Relaxed structures from a DFT study of Ir on Li's site in LiNbO3 (R3c)

They can include metastable forms and reference structures, such as a clean host or a free molecule. Learned potentials proposed many of the starting structures, and made any amorphous part.

A periodic cell (IrLi15Nb16O48, charge +2), relaxed in DD-RSH-CAM:
80
Lattice="-5.1376 -8.8986 0 -10.2753 0 0 -5.1376 -2.9662 -9.2559" pbc="T T T"
Ir -5.139 -2.965 -8.992
Nb -17.892 -10.347 -8.586
Nb -12.903 -10.324 -8.585
Nb -15.427 -6.015 -8.585
Nb -10.272 -5.929 -8.544
O -14.451 -10.615 -7.666
O -9.377 -10.578 -7.716
O -17.37 -8.872 -7.658
O -12.234 -8.883 -7.671
O -14.412 -7.211 -7.661
O -9.244 -7.206 -7.671
O -11.895 -6.194 -7.675
O -6.743 -6.158 -7.678
O -14.743 -4.384 -7.712
O -9.685 -4.403 -7.669
O -11.845 -2.759 -7.673
O -6.702 -2.838 -7.707
Li -10.274 -8.864 -6.983
Li -12.805 -4.461 -6.987
Li -7.734 -4.473 -6.982
Li -15.406 -8.9 -6.888
Nb -12.836 -7.399 -6.213
Nb -7.72 -7.411 -6.212
Nb -10.267 -2.975 -6.213
Nb -5.136 -2.964 -6.139
O -16.013 -10.345 -5.368
O -13.86 -8.693 -5.368
O -8.734 -8.7 -5.358
O -16.37 -7.65 -5.357
O -13.446 -5.882 -5.357
O -10.915 -10.356 -5.32
O -11.22 -7.65 -5.335
O -8.312 -5.883 -5.344
O -11.296 -4.256 -5.343
O -6.118 -4.275 -5.313
O -13.788 -3.16 -5.312
O -8.65 -3.209 -5.349
Li -12.885 -10.377 -4.662
Li -17.956 -10.338 -4.664
Li -15.386 -5.966 -4.661
Li -10.272 -5.927 -4.686
Nb -15.409 -8.894 -3.917
Nb -10.297 -8.881 -3.905
Nb -7.703 -4.473 -3.904
Nb -12.815 -4.432 -3.906
O -6.767 -9.139 -3.066
O -14.799 -7.371 -3.059
O -9.257 -1.293 -3.061
O -11.898 -9.117 -3.009
O -9.668 -7.371 -3.018
O -11.825 -5.736 -3.019
O -6.713 -5.747 -3.001
O -9.332 -4.694 -3.022
O -4.18 -4.691 -3.033
O -12.215 -2.939 -3.004
O -7.103 -2.935 -3.028
O -4.129 -1.278 -3.029
Li -12.869 -7.413 -2.384
Li -7.683 -7.444 -2.383
Li -10.257 -2.939 -2.387
Li -5.135 -2.963 -2.341
Nb -10.272 -5.926 -1.645
Nb -5.087 -5.903 -1.634
Nb -7.713 -1.531 -1.632
Nb -2.614 -1.449 -1.634
O -8.335 -8.836 -0.757
O -8.732 -2.797 -0.756
O -13.571 -8.9 -0.71
O -6.06 -7.301 -0.715
O -11.297 -7.226 -0.727
O -13.767 -6.158 -0.745
O -8.649 -6.163 -0.716
O -10.888 -4.401 -0.725
O -5.734 -4.428 -0.727
O -3.578 -2.75 -0.729
O -6.112 -1.716 -0.718
O -11.204 -1.594 -0.709
Li -7.665 -4.422 -0.032
Li -2.605 -4.42 -0.028
Li -5.134 -0.038 -0.03

A periodic cell (IrLi15Nb16O48, charge +1, net moment 1 μB), relaxed in DD-RSH-CAM with forces of up to 0.22 eV/Å left:
80
Lattice="-5.1376 -8.8986 0 -10.2753 0 0 -5.1376 -2.9662 -9.2559" pbc="T T T"
Ir -5.146 -2.964 -8.979
Nb -17.827 -10.365 -8.606
Nb -12.915 -10.313 -8.583
Nb -15.466 -6.085 -8.623
Nb -10.27 -5.934 -8.536
O -14.461 -10.612 -7.66
O -9.382 -10.594 -7.711
O -12.227 -8.887 -7.658
O -14.399 -7.224 -7.65
O -9.26 -7.218 -7.664
O -11.896 -6.188 -7.665
O -14.765 -4.377 -7.715
O -9.671 -4.414 -7.657
O -6.719 -2.836 -7.717
O -17.373 -8.877 -7.623
O -6.766 -6.157 -7.63
O -11.837 -2.791 -7.627
Li -10.249 -8.896 -6.99
Li -12.835 -4.467 -7.005
Li -7.716 -4.477 -6.99
Li -15.403 -8.904 -6.867
Nb -12.841 -7.4 -6.211
Nb -7.705 -7.415 -6.218
Nb -10.273 -2.984 -6.205
Nb -5.11 -2.978 -6.174
O -13.864 -8.701 -5.357
O -8.741 -8.708 -5.354
O -8.636 -3.195 -5.361
O -16.013 -10.356 -5.349
O -10.909 -10.371 -5.335
O -16.369 -7.658 -5.334
O -11.229 -7.652 -5.328
O -13.45 -5.888 -5.344
O -8.311 -5.894 -5.339
O -11.279 -4.272 -5.32
O -6.114 -4.276 -5.325
O -13.775 -3.176 -5.303
Li -12.868 -10.378 -4.662
Li -17.959 -10.331 -4.664
Li -10.256 -5.943 -4.702
Li -15.384 -5.958 -4.644
Nb -15.403 -8.898 -3.904
Nb -10.28 -8.909 -3.92
Nb -7.688 -4.463 -3.923
Nb -12.811 -4.434 -3.896
O -6.764 -9.142 -3.052
O -9.32 -4.652 -3.066
O -11.902 -9.131 -3.013
O -14.791 -7.377 -3.041
O -9.645 -7.431 -3.023
O -11.822 -5.755 -3.018
O -6.705 -5.742 -3.007
O -4.174 -4.692 -3.025
O -12.203 -2.95 -2.993
O -7.086 -2.927 -3.018
O -9.264 -1.301 -3.045
O -4.121 -1.312 -3.036
Li -12.832 -7.418 -2.364
Li -7.671 -7.447 -2.374
Li -10.24 -2.942 -2.369
Li -5.133 -2.974 -2.328
Nb -10.221 -5.923 -1.718
Nb -5.089 -5.908 -1.616
Nb -7.699 -1.529 -1.628
Nb -2.613 -1.456 -1.621
O -8.349 -8.85 -0.752
O -13.579 -8.91 -0.683
O -11.35 -7.264 -0.667
O -6.071 -7.301 -0.717
O -8.621 -6.167 -0.711
O -13.788 -6.144 -0.717
O -5.742 -4.423 -0.72
O -10.931 -4.345 -0.659
O -8.721 -2.79 -0.748
O -3.578 -2.759 -0.718
O -6.106 -1.715 -0.703
O -11.213 -1.586 -0.696
Li -7.668 -4.415 -0.019
Li -2.595 -4.433 -0.002
Li -5.14 -0.026 -0.018

A periodic cell (IrLi15Nb16O48), relaxed in DD-RSH-CAM with forces of up to 0.13 eV/Å left:
80
Lattice="-5.1376 -8.8986 0 -10.2753 0 0 -5.1376 -2.9662 -9.2559" pbc="T T T"
Li -12.895 -7.421 -9.25
Ir -5.181 -3.09 -8.945
Nb -12.789 -10.398 -8.624
Nb -17.913 -10.344 -8.612
Nb -10.264 -5.948 -8.548
Nb -15.349 -5.762 -8.45
O -14.445 -10.66 -7.698
O -9.392 -10.622 -7.726
O -12.176 -8.974 -7.663
O -17.375 -8.879 -7.665
O -14.313 -7.275 -7.679
O -9.231 -7.218 -7.68
O -6.726 -6.146 -7.667
O -9.683 -4.423 -7.665
O -6.773 -2.936 -7.661
O -11.866 -2.761 -7.674
O -11.859 -6.207 -7.647
Li -15.354 -8.887 -7.033
O -14.619 -4.841 -7.021
Li -10.27 -8.912 -6.927
Li -12.681 -4.493 -6.903
Li -7.767 -4.498 -6.944
Nb -12.899 -7.437 -6.256
Nb -10.254 -2.918 -6.265
Nb -7.686 -7.394 -6.226
Nb -5.079 -3.051 -6.231
O -16.032 -10.33 -5.38
O -13.857 -8.76 -5.358
O -8.681 -8.697 -5.36
O -11.194 -7.732 -5.381
O -16.348 -7.621 -5.353
O -8.338 -5.881 -5.365
O -11.298 -4.239 -5.374
O -10.844 -10.405 -5.335
O -6.192 -4.216 -5.286
O -8.675 -3.182 -5.337
O -13.75 -3.143 -5.279
O -13.341 -6.013 -5.219
Li -15.378 -5.888 -4.769
Li -12.809 -10.398 -4.708
Li -7.701 -10.327 -4.693
Li -10.309 -5.964 -4.699
Nb -10.316 -8.876 -3.96
Nb -15.391 -8.894 -3.913
Nb -12.788 -4.404 -3.922
Nb -7.719 -4.439 -3.931
O -6.754 -9.129 -3.062
O -9.68 -7.402 -3.052
O -6.702 -5.715 -3.095
O -4.179 -4.657 -3.075
O -11.91 -9.137 -3.015
O -14.793 -7.377 -3.043
O -11.829 -5.723 -3.017
O -9.343 -4.694 -3.002
O -12.169 -2.937 -2.983
O -7.129 -2.928 -2.997
O -9.284 -1.298 -3.023
O -4.109 -1.291 -3.039
Li -12.838 -7.356 -2.436
Li -7.696 -7.393 -2.403
Li -5.141 -2.95 -2.395
Li -10.26 -2.95 -2.27
Nb -5.123 -5.853 -1.673
Nb -2.636 -1.458 -1.668
Nb -10.293 -5.865 -1.6
Nb -7.702 -1.511 -1.614
O -6.317 -7.016 -0.868
O -8.346 -8.858 -0.773
O -5.728 -4.336 -0.769
O -13.61 -8.949 -0.658
O -11.37 -7.247 -0.748
O -13.834 -6.17 -0.721
O -8.741 -6.18 -0.655
O -10.892 -4.418 -0.693
O -8.724 -2.779 -0.689
O -3.562 -2.755 -0.734
O -11.214 -1.671 -0.687
O -6.109 -1.67 -0.703
Li -10.248 -8.876 -0.024
Li -2.524 -4.369 0

A periodic cell (IrLi15Nb16O48, charge -1, net moment 1 μB), relaxed in DD-RSH-CAM:
80
Lattice="-5.1376 -8.8986 0 -10.2753 0 0 -5.1376 -2.9662 -9.2559" pbc="T T T"
Li -12.938 -7.378 -9.233
Li -7.655 -7.341 -9.228
Ir -5.21 -3.058 -8.888
Nb -17.924 -10.385 -8.645
Nb -12.779 -10.404 -8.624
Nb -10.285 -5.942 -8.554
Nb -15.305 -5.758 -8.454
O -14.456 -10.661 -7.691
O -9.409 -10.6 -7.697
O -12.172 -8.979 -7.66
O -17.4 -8.885 -7.685
O -9.258 -7.215 -7.69
O -6.747 -6.176 -7.667
O -9.682 -4.43 -7.654
O -11.86 -2.764 -7.663
O -14.326 -7.303 -7.635
O -11.876 -6.208 -7.64
O -6.82 -2.94 -7.627
Li -15.371 -8.899 -7.04
O -14.596 -4.847 -7.01
Li -7.764 -4.532 -6.956
Li -10.257 -8.908 -6.916
Li -12.678 -4.494 -6.894
Nb -7.667 -7.394 -6.264
Nb -10.25 -2.918 -6.265
Nb -12.896 -7.449 -6.245
Nb -5.076 -3.054 -6.242
O -16.032 -10.338 -5.367
O -8.683 -8.703 -5.38
O -11.176 -7.722 -5.395
O -16.341 -7.64 -5.356
O -8.339 -5.899 -5.379
O -11.296 -4.245 -5.365
O -10.836 -10.412 -5.337
O -13.84 -8.777 -5.336
O -6.195 -4.231 -5.298
O -13.742 -3.152 -5.274
O -8.676 -3.184 -5.332
O -13.342 -6.025 -5.208
Li -15.378 -5.888 -4.779
Li -12.78 -10.403 -4.697
Li -7.708 -10.316 -4.699
Li -10.285 -5.971 -4.706
Nb -10.289 -8.869 -3.976
Nb -15.387 -8.896 -3.909
Nb -12.784 -4.398 -3.917
Nb -7.7 -4.44 -3.941
O -11.891 -9.104 -3.07
O -6.749 -9.133 -3.055
O -9.656 -7.393 -3.054
O -6.691 -5.735 -3.116
O -4.182 -4.646 -3.073
O -14.785 -7.382 -3.039
O -11.837 -5.73 -3.018
O -9.346 -4.7 -2.994
O -7.114 -2.965 -3.009
O -12.159 -2.943 -2.966
O -9.285 -1.302 -3.009
O -4.099 -1.292 -3.037
Li -12.831 -7.374 -2.432
Li -7.688 -7.396 -2.416
Li -5.14 -2.939 -2.382
Li -10.233 -2.95 -2.219
Nb -5.129 -5.844 -1.676
Nb -2.634 -1.461 -1.652
Nb -10.286 -5.857 -1.614
Nb -7.668 -1.467 -1.647
O -6.332 -7.014 -0.883
O -8.36 -8.855 -0.77
O -11.382 -7.262 -0.759
O -5.745 -4.334 -0.772
O -13.851 -6.14 -0.723
O -10.912 -4.429 -0.7
O -3.558 -2.762 -0.731
O -6.088 -1.671 -0.689
O -13.671 -8.877 -0.588
O -8.758 -6.177 -0.635
O -8.806 -2.758 -0.587
O -11.244 -1.633 -0.64
Li -10.255 -8.875 -0.016

A periodic cell (IrLi15Nb16O48, charge -2), relaxed in DD-RSH-CAM with forces of up to 0.30 eV/Å left:
80
Lattice="-5.1376 -8.8986 0 -10.2753 0 0 -5.1376 -2.9662 -9.2559" pbc="T T T"
Li -15.527 -11.828 -9.184
Li -12.791 -7.504 -9.23
Li -17.879 -7.361 -9.247
Nb -18.225 -10.387 -8.715
Nb -12.83 -10.429 -8.502
Nb -10.275 -5.995 -8.539
Nb -15.395 -5.878 -8.518
O -14.51 -10.59 -7.657
O -11.917 -6.202 -7.685
O -6.738 -6.132 -7.653
O -9.725 -4.431 -7.694
O -11.872 -2.692 -7.674
O -12.235 -8.899 -7.623
O -17.413 -8.809 -7.632
O -14.416 -7.213 -7.644
O -9.292 -7.217 -7.575
O -14.761 -4.412 -7.602
O -6.783 -2.782 -7.496
O -9.308 -10.5 -7.425
Li -12.805 -4.409 -6.965
Li -15.432 -8.914 -6.942
Li -7.806 -4.46 -6.908
Li -10.299 -8.862 -6.845
Nb -7.64 -7.543 -6.277
Nb -10.362 -2.888 -6.272
Nb -12.863 -7.416 -6.218
Nb -5.141 -2.934 -6.204
O -13.43 -5.878 -5.377
O -11.335 -4.235 -5.385
O -8.714 -3.231 -5.381
O -16.016 -10.324 -5.286
O -10.909 -10.345 -5.282
O -13.845 -8.703 -5.329
O -8.707 -8.704 -5.295
O -16.357 -7.676 -5.3
O -11.222 -7.648 -5.327
O -8.285 -5.893 -5.35
O -6.123 -4.259 -5.318
O -13.81 -3.193 -5.285
Li -10.307 -5.916 -4.662
Li -7.782 -1.538 -4.726
Li -17.93 -10.348 -4.592
Li -15.397 -5.914 -4.636
Nb -7.738 -4.566 -4.009
Nb -10.257 -8.898 -3.887
Nb -12.825 -4.416 -3.928
Nb -15.357 -8.821 -3.742
O -14.623 -7.159 -3.307
O -11.801 -5.731 -3.091
O -6.66 -5.733 -3.059
O -7.072 -2.957 -3.073
O -9.205 -1.335 -3.095
O -11.87 -9.12 -3.018
O -6.779 -9.083 -3.007
O -9.643 -7.39 -3.002
O -9.315 -4.694 -3.031
O -4.15 -4.648 -3.003
O -12.205 -2.911 -3.038
O -4.112 -1.303 -3.003
Li -12.695 -7.38 -2.482
Li -7.71 -7.363 -2.359
Li -5.1 -3.067 -2.31
Li -10.301 -2.992 -2.306
Nb -7.625 -1.675 -1.715
Nb -5.014 -6.015 -1.629
Nb -10.298 -5.914 -1.559
Nb -2.588 -1.483 -1.569
Ir -15.185 -8.298 -0.76
O -11.315 -7.215 -0.75
O -6.51 -7.115 -0.813
O -6.053 -1.808 -0.774
O -13.294 -8.975 -0.726
O -13.581 -5.901 -0.713
O -5.687 -4.498 -0.663
O -10.895 -4.376 -0.717
O -8.709 -2.807 -0.735
O -3.546 -2.797 -0.695
O -11.218 -1.751 -0.738
O -8.368 -8.923 -0.643
O -8.753 -6.118 -0.624

A periodic cell (IrLi15Nb16O48, charge -4), relaxed in DD-RSH-CAM with forces of up to 0.16 eV/Å left:
80
Lattice="-5.1376 -8.8986 0 -10.2753 0 0 -5.1376 -2.9662 -9.2559" pbc="T T T"
Li -15.529 -11.831 -9.199
Nb -12.81 -10.513 -8.655
Nb -17.967 -10.445 -8.624
Nb -15.339 -5.988 -8.612
Nb -10.218 -5.943 -8.589
O -9.263 -7.262 -7.692
O -11.856 -6.225 -7.723
O -6.773 -6.185 -7.66
O -11.831 -2.806 -7.669
O -14.494 -10.665 -7.627
O -9.306 -10.618 -7.594
O -17.398 -8.909 -7.567
O -12.355 -8.908 -7.576
O -14.429 -7.272 -7.629
O -9.648 -4.466 -7.603
O -14.86 -4.499 -7.508
O -6.806 -2.805 -7.494
Li -10.295 -8.934 -7.044
Li -15.399 -8.967 -6.876
Li -12.805 -4.558 -6.925
Li -7.718 -4.527 -6.924
Nb -7.624 -7.434 -6.333
Nb -5.075 -2.989 -6.341
Nb -12.868 -7.51 -6.241
Nb -10.231 -2.915 -6.24
O -13.423 -5.893 -5.415
O -11.276 -4.257 -5.353
O -16.001 -10.347 -5.322
O -10.896 -10.332 -5.324
O -13.888 -8.7 -5.259
O -8.771 -8.63 -5.327
O -16.355 -7.643 -5.307
O -11.246 -7.634 -5.342
O -8.297 -5.883 -5.33
O -13.764 -3.189 -5.335
O -8.661 -3.19 -5.293
O -6.133 -4.204 -5.209
Li -17.959 -10.342 -4.737
Li -10.241 -5.968 -4.658
Li -15.294 -5.932 -4.74
Li -7.709 -1.487 -4.64
Nb -10.265 -8.981 -4.04
Nb -7.638 -4.519 -3.99
Nb -12.792 -4.408 -3.952
Nb -15.482 -8.833 -3.736
O -7.029 -9.165 -3.325
O -14.658 -7.231 -3.19
O -4.164 -4.646 -3.053
O -11.926 -9.148 -3.048
O -9.734 -7.392 -3.017
O -6.688 -5.814 -2.977
O -11.837 -5.731 -3.034
O -9.316 -4.703 -3
O -12.219 -2.935 -3.035
O -9.336 -1.291 -3.012
O -4.169 -1.314 -3.003
O -7.161 -2.958 -2.944
Li -7.846 -7.369 -2.615
Li -12.738 -7.434 -2.37
Li -10.291 -3.017 -2.31
Li -5.092 -3.013 -2.311
Nb -10.206 -5.946 -1.681
Nb -5.037 -5.947 -1.684
Nb -7.616 -1.492 -1.671
Nb -2.589 -1.281 -1.633
O -13.404 -8.814 -0.752
Ir -5.749 -8.709 -0.819
O -8.594 -6.218 -0.754
O -13.722 -6.13 -0.757
O -5.638 -4.319 -0.826
O -11.151 -1.795 -0.824
O -8.676 -8.881 -0.654
O -10.852 -4.413 -0.715
O -3.485 -2.688 -0.672
O -6.059 -1.684 -0.695
O -11.275 -7.154 -0.649
O -8.678 -2.695 -0.601
O -6.013 -6.818 -0.32
Li -12.771 -4.373 -0.07
Li -7.565 -4.487 -0.016

A periodic cell (IrLi15Nb16O48, charge +1, net moment 1 μB), relaxed in DD-RSH-CAM with forces of up to 0.19 eV/Å left:
80
Lattice="-5.1376 -8.8986 0 -10.2753 0 0 -5.1376 -2.9662 -9.2559" pbc="T T T"
Ir -5.209 -2.947 -8.992
Nb -17.959 -10.371 -8.585
Nb -15.413 -5.988 -8.592
Nb -10.277 -5.926 -8.557
Nb -12.855 -10.407 -8.524
O -14.511 -10.613 -7.682
O -9.409 -10.54 -7.697
O -17.382 -8.864 -7.681
O -12.228 -8.899 -7.665
O -14.407 -7.209 -7.669
O -9.249 -7.203 -7.676
O -11.896 -6.194 -7.683
O -6.735 -6.143 -7.676
O -14.74 -4.379 -7.708
O -9.695 -4.41 -7.663
O -11.889 -2.759 -7.662
O -6.903 -2.815 -7.438
Li -10.274 -8.858 -6.976
Li -12.819 -4.461 -6.975
Li -15.415 -8.905 -6.949
Li -7.774 -4.512 -6.938
Nb -12.834 -7.411 -6.225
Nb -7.702 -7.416 -6.237
Nb -10.274 -2.951 -6.232
Nb -5.164 -2.973 -6.159
O -16.029 -10.338 -5.364
O -13.851 -8.704 -5.372
O -8.717 -8.701 -5.366
O -16.361 -7.647 -5.363
O -11.207 -7.646 -5.352
O -13.448 -5.901 -5.36
O -8.305 -5.884 -5.362
O -11.313 -4.247 -5.354
O -10.888 -10.353 -5.308
O -6.107 -4.293 -5.289
O -13.806 -3.175 -5.318
O -8.687 -3.21 -5.323
Li -17.973 -10.356 -4.681
Li -12.856 -10.383 -4.677
Li -15.38 -5.962 -4.666
Li -10.27 -5.911 -4.684
Nb -15.41 -8.899 -3.917
Nb -10.268 -8.869 -3.922
Nb -7.7 -4.472 -3.904
Nb -12.808 -4.436 -3.917
O -11.873 -9.127 -3.063
O -6.761 -9.131 -3.056
O -14.793 -7.378 -3.059
O -9.251 -1.291 -3.057
O -9.652 -7.366 -3.018
O -6.718 -5.759 -3.002
O -11.83 -5.734 -3.035
O -9.325 -4.68 -3.029
O -4.183 -4.7 -3.032
O -12.214 -2.937 -3.01
O -7.076 -2.941 -3.049
O -4.115 -1.276 -3.032
Li -12.836 -7.429 -2.375
Li -5.125 -2.968 -2.365
Li -10.249 -2.945 -2.377
Li -7.682 -7.431 -2.334
Nb -10.245 -5.926 -1.61
Nb -5.099 -5.9 -1.644
Nb -7.672 -1.514 -1.645
Nb -2.624 -1.461 -1.636
O -13.314 -8.835 -0.806
O -8.341 -8.852 -0.729
O -6.119 -7.281 -0.73
O -11.27 -7.182 -0.698
O -8.661 -6.151 -0.696
O -13.78 -6.149 -0.744
O -10.88 -4.374 -0.731
O -5.742 -4.435 -0.731
O -8.72 -2.763 -0.741
O -3.564 -2.769 -0.733
O -6.064 -1.739 -0.737
O -11.225 -1.605 -0.71
Li -10.288 -8.901 -0.025
Li -7.678 -4.45 -0.032
Li -2.579 -4.438 -0.034

A periodic cell (IrLi15Nb16O48, charge -3, net moment 1 μB), relaxed in HSE06:
80
Lattice="-5.1376 -8.8986 0 -10.2753 0 0 -5.1376 -2.9662 -9.2559" pbc="T T T"
Li -15.536 -11.828 -9.191
Li -12.701 -7.502 -9.208
Nb -12.798 -10.532 -8.669
Nb -17.983 -10.372 -8.563
Nb -10.204 -5.941 -8.583
Nb -15.362 -5.966 -8.541
O -9.244 -7.28 -7.7
O -11.863 -6.227 -7.731
O -6.769 -6.16 -7.686
O -11.856 -2.787 -7.673
O -14.498 -10.65 -7.629
O -9.31 -10.539 -7.633
O -17.307 -8.869 -7.646
O -12.324 -8.924 -7.596
O -14.428 -7.31 -7.649
O -9.641 -4.457 -7.602
O -14.767 -4.533 -7.545
O -6.791 -2.842 -7.514
Li -10.326 -8.898 -6.985
Li -15.381 -8.952 -6.855
Li -12.759 -4.56 -6.893
Li -7.708 -4.512 -6.88
Nb -7.685 -7.442 -6.25
Nb -5.082 -2.968 -6.325
Nb -12.862 -7.508 -6.241
Nb -10.224 -2.894 -6.242
O -8.733 -8.72 -5.398
O -11.212 -7.626 -5.363
O -13.434 -5.89 -5.424
O -8.33 -5.914 -5.355
O -11.291 -4.257 -5.375
O -16.013 -10.33 -5.306
O -10.944 -10.308 -5.283
O -13.881 -8.707 -5.257
O -16.363 -7.627 -5.311
O -13.768 -3.159 -5.344
O -8.655 -3.186 -5.287
O -6.181 -4.286 -5.244
Li -17.964 -10.364 -4.687
Li -15.304 -5.932 -4.735
Li -12.873 -10.375 -4.622
Li -10.251 -5.958 -4.615
Nb -10.339 -8.987 -3.986
Nb -12.78 -4.405 -3.964
Nb -7.613 -4.464 -3.938
Nb -15.482 -8.845 -3.715
O -7.056 -9.118 -3.325
O -14.662 -7.225 -3.2
O -9.691 -7.376 -3.089
O -11.837 -5.742 -3.052
O -4.179 -4.621 -3.073
O -11.956 -9.107 -3.024
O -6.71 -5.819 -2.972
O -9.321 -4.697 -3.045
O -12.213 -2.911 -3.044
O -7.087 -2.932 -2.986
O -9.312 -1.33 -3.019
O -4.182 -1.308 -3.004
Li -7.841 -7.352 -2.617
Li -12.757 -7.409 -2.333
Li -10.297 -3.045 -2.291
Li -5.031 -2.981 -2.267
Nb -10.228 -5.964 -1.653
Nb -5.023 -5.912 -1.704
Nb -7.68 -1.494 -1.595
Nb -2.563 -1.272 -1.637
Ir -5.71 -8.755 -0.839
O -8.604 -6.211 -0.759
O -13.696 -6.129 -0.769
O -5.647 -4.314 -0.834
O -11.116 -1.846 -0.809
O -8.683 -8.875 -0.666
O -13.468 -8.839 -0.749
O -11.278 -7.239 -0.739
O -10.87 -4.455 -0.736
O -8.658 -2.799 -0.669
O -3.499 -2.695 -0.686
O -6.081 -1.658 -0.687
O -6.022 -6.845 -0.383
Li -12.774 -4.346 -0.051

A periodic cell (IrLi15Nb16O48, charge -2), relaxed in r2SCAN with forces of up to 0.22 eV/Å left:
80
Lattice="-5.1376 -8.8986 0 -10.2753 0 0 -5.1376 -2.9662 -9.2559" pbc="T T T"
Li -15.522 -11.835 -9.174
Li -12.79 -7.482 -9.203
Li -17.891 -7.354 -9.204
Nb -18.224 -10.384 -8.737
Nb -12.837 -10.428 -8.508
Nb -10.265 -5.984 -8.529
Nb -15.389 -5.874 -8.53
O -14.563 -10.533 -7.658
O -17.324 -8.828 -7.66
O -11.964 -6.142 -7.686
O -9.646 -4.405 -7.671
O -11.891 -2.742 -7.669
O -12.167 -8.877 -7.626
O -14.443 -7.277 -7.633
O -9.297 -7.298 -7.589
O -6.789 -6.09 -7.648
O -14.685 -4.38 -7.62
O -9.374 -10.443 -7.46
O -6.799 -2.861 -7.505
Li -12.797 -4.408 -6.952
Li -15.423 -8.906 -6.896
Li -7.79 -4.474 -6.902
Li -10.309 -8.851 -6.827
Nb -7.621 -7.553 -6.279
Nb -10.363 -2.877 -6.268
Nb -12.873 -7.416 -6.215
Nb -5.14 -2.94 -6.22
O -8.373 -5.903 -5.372
O -13.501 -5.839 -5.395
O -11.297 -4.314 -5.391
O -8.649 -3.185 -5.369
O -16.063 -10.294 -5.257
O -10.98 -10.328 -5.287
O -13.832 -8.767 -5.307
O -8.691 -8.775 -5.298
O -16.3 -7.624 -5.275
O -11.175 -7.601 -5.33
O -6.092 -4.344 -5.345
O -13.741 -3.12 -5.303
Li -7.771 -1.533 -4.694
Li -17.937 -10.35 -4.571
Li -15.383 -5.916 -4.626
Li -10.304 -5.923 -4.64
Nb -7.746 -4.565 -4.034
Nb -10.269 -8.896 -3.893
Nb -12.819 -4.41 -3.933
Nb -15.348 -8.824 -3.692
O -14.513 -7.145 -3.294
O -11.808 -5.792 -3.098
O -6.65 -5.804 -3.089
O -6.958 -2.971 -3.098
O -9.218 -1.432 -3.082
O -11.937 -9.088 -3.018
O -6.864 -9.049 -3.029
O -9.59 -7.359 -3.002
O -9.359 -4.643 -3.025
O -4.196 -4.598 -3.018
O -12.134 -2.887 -3.029
O -4.144 -1.375 -3.004
Li -12.704 -7.381 -2.438
Li -7.731 -7.361 -2.422
Li -5.082 -3.051 -2.283
Li -10.284 -2.991 -2.288
Nb -5.036 -6.008 -1.654
Nb -7.597 -1.71 -1.722
Nb -10.311 -5.903 -1.554
Nb -2.596 -1.472 -1.578
O -6.583 -7.136 -0.886
Ir -15.258 -8.342 -0.775
O -11.307 -7.297 -0.759
O -13.538 -5.881 -0.751
O -5.977 -1.733 -0.759
O -13.356 -9.018 -0.72
O -5.754 -4.465 -0.681
O -10.971 -4.325 -0.726
O -8.686 -2.899 -0.726
O -3.52 -2.862 -0.689
O -11.155 -1.645 -0.731
O -8.464 -8.906 -0.637
O -8.74 -6.044 -0.582

A periodic cell (IrLi15Nb16O48, charge -3, net moment 1 μB), relaxed in DD-RSH-CAM with forces of up to 0.12 eV/Å left:
80
Lattice="-5.1376 -8.8986 0 -10.2753 0 0 -5.1376 -2.9662 -9.2559" pbc="T T T"
Li -15.526 -11.825 -9.195
Li -12.69 -7.509 -9.209
Nb -12.793 -10.53 -8.658
Nb -17.978 -10.367 -8.559
Nb -10.201 -5.939 -8.579
Nb -15.365 -5.961 -8.542
O -17.321 -8.868 -7.653
O -14.42 -7.289 -7.653
O -9.241 -7.26 -7.692
O -11.851 -6.243 -7.733
O -6.754 -6.177 -7.694
O -11.845 -2.764 -7.67
O -14.484 -10.666 -7.622
O -9.293 -10.535 -7.645
O -12.327 -8.925 -7.598
O -14.772 -4.54 -7.563
O -9.661 -4.458 -7.599
O -6.79 -2.824 -7.493
Li -10.317 -8.894 -6.988
Li -15.378 -8.963 -6.861
Li -12.751 -4.568 -6.877
Li -7.718 -4.519 -6.901
Nb -5.083 -2.967 -6.325
Nb -12.863 -7.508 -6.242
Nb -7.684 -7.442 -6.245
Nb -10.223 -2.898 -6.236
O -8.733 -8.698 -5.395
O -11.231 -7.627 -5.354
O -13.424 -5.896 -5.426
O -8.305 -5.913 -5.362
O -11.298 -4.244 -5.372
O -15.996 -10.332 -5.309
O -10.921 -10.282 -5.279
O -13.884 -8.69 -5.26
O -16.375 -7.643 -5.314
O -13.779 -3.176 -5.343
O -8.669 -3.192 -5.284
O -6.19 -4.291 -5.234
Li -17.954 -10.364 -4.684
Li -15.29 -5.94 -4.726
Li -12.862 -10.371 -4.631
Li -10.256 -5.956 -4.622
Nb -10.344 -8.986 -3.979
Nb -12.784 -4.406 -3.96
Nb -7.607 -4.457 -3.94
Nb -15.485 -8.852 -3.723
O -7.038 -9.146 -3.322
O -14.7 -7.229 -3.187
O -9.699 -7.372 -3.094
O -11.844 -5.728 -3.053
O -9.313 -4.719 -3.05
O -4.175 -4.639 -3.071
O -11.946 -9.119 -3.027
O -6.716 -5.794 -2.965
O -12.233 -2.923 -3.042
O -7.106 -2.926 -2.993
O -9.315 -1.305 -3.007
O -4.178 -1.284 -2.994
Li -7.852 -7.337 -2.638
Li -12.761 -7.413 -2.346
Li -10.306 -3.045 -2.303
Li -5.03 -2.991 -2.267
Nb -10.222 -5.962 -1.655
Nb -5.028 -5.904 -1.694
Nb -7.68 -1.497 -1.586
Nb -2.571 -1.273 -1.627
O -13.412 -8.836 -0.754
Ir -5.733 -8.779 -0.809
O -8.619 -6.227 -0.754
O -13.716 -6.138 -0.769
O -5.631 -4.318 -0.831
O -11.139 -1.864 -0.807
O -8.671 -8.881 -0.651
O -11.278 -7.214 -0.741
O -10.845 -4.455 -0.747
O -8.667 -2.783 -0.681
O -3.509 -2.686 -0.678
O -6.092 -1.679 -0.685
O -6.047 -6.852 -0.421
Li -12.763 -4.342 -0.063
